Calculated properties

We ran r²SCAN on ThCuKS3 (Cmcm) and found that its calculated min. direct gap (incl. SOC) is 2.27 eV. In the lab, it shows a band gap of 2.95 eV (optical measurement).
We ran r²SCAN+rVV10 on Ba2GdCl7 (P21/c) and found that its Cl rms displacement from equilibrium along a, ⟨u_a²⟩^(1/2), at 298 K is 0.154 Å, its b-axis RMS displacement of Cl at 298 K is 0.136 Å and its Cl c-axis RMS displacement at 298 K is 0.135 Å.
We ran r²SCAN + spin-orbit coupling on electrons in BaSrAg2As2 (P-3m1) (remark: The undoped crystal's own electrons and holes change the coefficient by 10 μV/K or more up to 10¹⁹ per cm³ at 600 K and up to 10¹⁹ at 900 K, and the second set's often at heavier doping and lower temperature too. Those values, of which some even have their sign reversed, hang on the gap, and on giving electrons and holes the same relaxation time. r2SCAN usually makes a gap too narrow. HSE06 gives these bands a gap of 0.52 eV) and found that its thermopower S with 1e+18 carriers/cm³ at 300 K is -236 μV K⁻¹, its thermopower S with 1e+19 carriers/cm³ at 300 K is -182 μV K⁻¹, its thermopower S with 1e+20 carriers/cm³ at 300 K is -158 μV K⁻¹ and its thermopower S with 1e+21 carriers/cm³ at 300 K is -52 μV K⁻¹.
We ran r²SCAN on cubic FeS2 and found that its 1D u_rms(Fe) at 0 K is 0.034 Å and its 1D u_rms(S) at 0 K is 0.041 Å.